Simulation summary

According to DFT-LDA, potassium nickel arsenide (K$_2$NiAs$_2$) (space group #63) ((100) plane strained biaxially by -2.4%) has a cell volume per atom of 24 Å³ per atom. Experiment gives unstrained K2NiAs2 (Cmcm) a volume of 26.32 Å³/atom (diffraction).
At the SevenNet-l3i5 (machine-learned potential) level, chromium molybdenum oxide (CrMoO$_6$) (space group #25) (remark: doubtful: it relaxed to a cell whose proportions differ from the given one's by over 8%) shows a cell volume per atom of 16 Å³ per atom.
According to PET-OMat-S (machine-learned potential), CrTi6C4Nb (space group P-6m2) has a cell volume per atom of 13 Å³ per atom.
At the DFT (r2SCAN) level, rocksalt SnTe (space group #225) shows a cell volume per atom of 32 Å³ per atom. In the lab, SnTe (Fm-3m) shows a volume of 31.45 Å³/atom (diffraction).
According to PET-OMat-S (machine-learned potential), CaCu5-type ThNi$_5$ has a cell volume per atom of 14 Å³ per atom. When it is measured, the volume is 14.02 Å³/atom (diffraction).
At the MACE-MPA-0 (machine-learned potential) level, LiInO2 (space group P-6m2) (at 4 GPa, started as P3m1) shows a cell volume per atom of 12 Å³ per atom.
According to PET-OMat-S (machine-learned potential), ordered Ge$_{0.4375}$Si$_{0.5625}$ (space group #6) ((010) plane strained biaxially by -2.4%) has a cell volume per atom of 21 Å³ per atom.
According to MACE-MPA-0 (machine-learned potential), BiFeO3 (space group R3c) (+0.5% biaxial strain in the (0001) plane) (remark: not the ground state) has a cell volume per atom of 13 Å³ per atom. In the lab, unstrained BiFeO3 (R3c) shows a volume of 12.48 Å³/atom (diffraction).